{"formula": "BCNa", "sg": "P63/mmc, hexagonal", "xc": "r2SCAN", "mass density [g/cm3]": 2.68, "energy relative to the most stable decomposition products [meV per atom]": 24, "cohesive energy of the solid [eV atom⁻¹]": 5.08}
{"formula": "SrCuO3", "sg": "Pm-3m", "xc": "r2SCAN", "calculated bandgap [eV]": 0.00}
{"formula": "CsP2Zn2", "sg": "I4/mmm, tetragonal", "xc": "r2SCAN", "enthalpy of formation [eV atom⁻¹]": -0.40}
{"formula": "NbO6TiY (001) surface", "sg": "P21/c, monoclinic", "xc": "r2SCAN", "surface energy σ [J m⁻²]": 1.14}
{"formula": "Al2Li15N2", "sg": "P3m1, trigonal", "xc": "PBEsol", "mass density [g/cm3]": 0.90, "energy relative to the most stable decomposition products [meV per atom]": 22, "density of states at the Fermi energy [per eV per atom]": 0.41}
{"formula": "Ba3O12Sc2SrTa2", "sg": "P21/m, monoclinic", "xc": "r2SCAN", "total (electronic + ionic) dielectric constant": 44.1}
{"formula": "Al2Ge3O9", "sg": "P2/m, monoclinic", "xc": "HSE06", "calculated bandgap [eV]": 3.50}
{"formula": "Ba6Gd2O18Te3", "sg": "P-3, trigonal", "xc": "r2SCAN", "G [GPa]": 52, "Young's modulus [GPa]": 133}
{"formula": "silicon ditelluride", "sg": "Fdd2, orthorhombic", "xc": "r2SCAN", "G [GPa]": 9, "Young's modulus [GPa]": 22}
{"formula": "SiW (10-11) surface", "sg": "P-6m2, hexagonal", "xc": "r2SCAN", "surface energy σ [J m⁻²]": 2.59}
{"formula": "Cu3Sn", "sg": "I4/mmm, tetragonal", "measured": "Cu3Sn (phase not stated): density = 8.9 g/cm³ (298 K)", "xc": "r2SCAN", "mass density [g/cm3]": 9.17, "energy relative to the most stable decomposition products [meV per atom]": 68, "cohesive energy of the solid [eV atom⁻¹]": 3.67, "density of states at the Fermi energy [per eV per atom]": 0.22}
{"formula": "In6NiPt2", "sg": "I4/mmm, tetragonal", "xc": "r2SCAN", "G [GPa]": 34, "Young's modulus [GPa]": 91}
{"formula": "SrTaS3", "sg": "Pnma", "xc": "r2SCAN", "mass density [g/cm3]": 5.70, "energy relative to the most stable decomposition products [meV per atom]": 104, "cohesive energy of the solid [eV atom⁻¹]": 5.36, "density of states at the Fermi energy [per eV per atom]": 0.19}
{"formula": "CN2OY4", "sg": "R-3m, rhombohedral", "xc": "r2SCAN", "largest site-resolved magnetic moment [μB]": 0.27, "J_s [T]": 0.02, "FM stabilisation energy against the most favourable competing order [meV per magnetic atom]": 20}
{"formula": "IrO4V", "sg": "I41md, tetragonal", "xc": "r2SCAN+U", "largest site-resolved magnetic moment [μB]": 0.82, "J_s [T]": 0.00, "abs((N_↑ − N_↓)/(N_↑ + N_↓)) at E_F [%]": 70, "FM stabilisation energy against the most favourable competing order [meV per magnetic atom]": -96}
{"formula": "SrBi2Te4", "sg": "R-3m", "xc": "HSE06+D3", "enthalpy of formation [eV atom⁻¹]": -0.70}
{"formula": "CdIr2Se4", "sg": "Fd-3m, cubic", "xc": "r2SCAN", "energy relative to the most stable decomposition products [meV per atom]": 11}
{"formula": "AgCuIn2Te4", "sg": "I-42m, tetragonal", "xc": "r2SCAN+rVV10", "calculated direct band gap [eV]": 0.24}
{"formula": "scandia", "sg": "Amm2, orthorhombic", "measured": "Sc2O3 (Ia-3): refractive index = 1.9943 (single crystal, at 589.3 nm, small-prism refractometry)", "xc": "r2SCAN, of the electrons alone, at long wavelengths", "Δn": 0.048, "optical index n": 1.955}
{"formula": "bismuth orthoborate", "sg": "Cc, monoclinic", "xc": "HSE06 with spin-orbit coupling", "HSE06 single-axis weight of the spin polarisation at the bottom of the conduction band [%]": 88, "HSE06 spin splitting at the conduction band minimum [meV]": 174, "HSE06 band-gap energy (SOC included) [eV]": 3.88, "spin splitting at the top of the valence band with the HSE06 hybrid functional [meV]": 117, "HSE06 linear spin-splitting constant α_CBM [eV Å]": 0.84, "overall single-axis fraction of the CBM spin texture (HSE06) [%]": 88}
{"formula": "AsBaBiF5PbTl", "sg": "P3m1, trigonal", "xc": "rev-vdW-DF2", "enthalpy of formation [eV atom⁻¹]": -2.27}
{"formula": "chalcopyrite copper aluminum ditelluride", "xc": "HSE06+D3", "remark": "without LO-TO splitting", "highest-frequency Γ mode without LO–TO splitting [cm^-1]": 343}
{"formula": "SbOF", "sg": "P21/c", "xc": "vdW-DF-cx", "mass density [g/cm3]": 5.31, "energy relative to the most stable decomposition products [meV per atom]": 5}
{"formula": "Ba3SiO5", "sg": "I4/mcm", "case": "(301) surface", "xc": "r2SCAN", "remark": "may be polar", "surface energy σ [J m⁻²]": 0.89}
{"formula": "Bi3I6Te2Tl", "sg": "Pc, monoclinic", "xc": "r2SCAN+rVV10", "calculated bandgap [eV]": 1.46}
{"formula": "ZnBeSe2", "sg": "P-4m2", "xc": "r2SCAN", "average volume per atom [Å³ per atom]": 19.9}
{"formula": "AgZn3 (113) surface", "sg": "P-4m2, tetragonal", "xc": "r2SCAN", "surface energy σ [J m⁻²]": 0.93}
{"formula": "tungsten(VI) oxide", "sg": "C2, monoclinic", "case": "temperature: 300", "xc": "Boltzmann equation in r2SCAN", "κ_l,avg (300 K, phonon BTE, r2SCAN) [W m⁻¹ K⁻¹]": 3.23, "κ_lat along the lowest-conductivity axis (T = 300 K, BTE, r²SCAN) [W m⁻¹ K⁻¹]": 1.47, "lattice thermal conductivity anisotropy ratio κ_max/κ_min at 300 K (BTE, r2SCAN)": 4.50, "r2SCAN Boltzmann-equation mean phonon linewidth relative to frequency at 300 K [%]": 2.57, "coherence fraction κ_C/(κ_P + κ_C) at 300 K from r2SCAN BTE calculations [%]": 25.08}
{"formula": "As12O20Si (110) surface", "sg": "I-4, tetragonal", "xc": "r2SCAN", "surface energy σ [J m⁻²]": 0.52}
{"formula": "Hf4Mo4OsTa3", "sg": "R3m, rhombohedral", "case": "wavelength: 633, thickness: 10", "xc": "r2SCAN", "b* component in CIE L*a*b* color space": 1, "chroma C*": 1, "integrated solar absorptance A_sol of an optically flat surface [%]": 37, "luminous transmittance in daylight (10 nm film) [%]": 11, "bandwidth of hyperbolic dispersion [eV]": 0.00, "absolute reflectance anisotropy between polarizations at 633 nm [points]": 0}
{"formula": "PmPd4Ag", "sg": "F-43m", "xc": "a learned potential, Reuss's bound at 300 K, on a structure that the potential relaxed and DFT didn't", "Reuss bulk modulus at 300 K from a machine-learning interatomic potential [GPa]": 135.1}
{"formula": "Ge3SiTe6", "sg": "R3, rhombohedral", "xc": "r2SCAN+rVV10", "incompressibility [GPa]": 18}